* tetragonal diiron arsenide (Fe<sub>2</sub>As) (space group P4/nmm, No. 129): PET-OMat-S (machine-learned potential) volume 13.4 Å³ per atom; vs experiment: volume = 13.10 Å³/atom (diffraction)